## La2OS2 (space group Pnma)
SevenNet-l3i5 (machine-learned potential) results
formation enthalpy: -2.69 eV/atom

## wurtzite BP(101̄0) surface, 16.6 Å film
RPBE results
calculated band-gap energy: 0.55 eV
measured: bulk BP (phase not stated): band gap = 2.1 eV (approximate value)

## GaSnTe₂(110) surface (space group P4/mmm, #123), 15.2 Å film
r²SCAN results
vacuum work function: 4.69 eV

## Pb₃ZrTiSnO₉ (space group Pm, #6)
HSE results
remark: doubtful: it includes the strain energy of another functional's geometry
alloy formation enthalpy from the Pm parent compounds Pb₃ZrTi₂O₉ and Pb₃ZrSn₂O₉: 1.091 meV per atom

## Ta₂S₅ (space group C2/m, #12)
vdW-DF-cx results
calculated band-gap energy: 0.00 eV

## BiSbSeTe₂ (space group P2/m, #10), two-dimensional (2D) nanosheet, 2 layers
PBE+D3(BJ) results
calculated band-gap energy: 0.41 eV

## MoSSe (space group P-6m2)
DFT-LDA results
calculated largest spacing between adjacent energy levels near the Fermi level: 0.669 eV
calculated energy separation between the highest filled and lowest empty states: 0.669 eV
measured: MoSSe (Janus 1H monolayer, P3m1): optical gap = 1.75 eV (monolayer, 77 K, photoluminescence)

## B19 WIr (space group Pmma), (001) surface, 9.7 Å film
GGA-PBE results
D(E) averaged from about 0.2 eV below to about 0.2 eV above EF: 0.857 states/eV per atom

## ordered W₀.₅Mo₀.₅S₂ (space group P3̄m1, #164), neutral Mo self-interstitial, 48-atom cell
PBE+D3(BJ) results
displacement d_max of the most displaced host atom: 1.416 Å

## trirutile-type MgTa₂O₆(001) surface, 13.8 Å film
PBE0@PBE results
VBM depth below vacuum: 9.12 eV

## La₂YScO₆ (space group R3, #146)
GGA-PBE results
remark: doubtful
directional harmonic mean hole mass ⟨1/mh*⟩⁻¹: 2.109 m_e

## BaTe, (110)-oriented film, about 10 Å thick
r²SCAN+rVV10 results
VBM depth below vacuum: 4.20 eV

## Mg4Se3Te (space group Cm), (010) surface, 4.3 Å film
DFT-LDA results
VBM depth below vacuum: 6.33 eV

## NbWSe₄ (space group Cm, #8), two-dimensional (2D) nanosheet, 3 layers
PBE+D3(BJ) results
vacuum work function: 5.42 eV

## CsRbSnBr4Cl2 (space group I-4m2)
SevenNet-0 (machine-learned potential) results
formation enthalpy: -1.44 eV/atom

## ordered Sn₀.₁₂₅Si₀.₃₇₅Ge₀.₅ (space group P3m1, #156), Mn-for-Si substitution (next to 3 Ge and 1 Si), 1 in 12
DFT-LDA results
D(E) averaged from about 0.4 eV below to about 0.4 eV above EF: 0.139 states/eV per atom
spin polarization near the Fermi level: 21.49 %
net μ_spin per cell: 3.371 Bohr magnetons
maximum local spin moment: 3.614 Bohr magnetons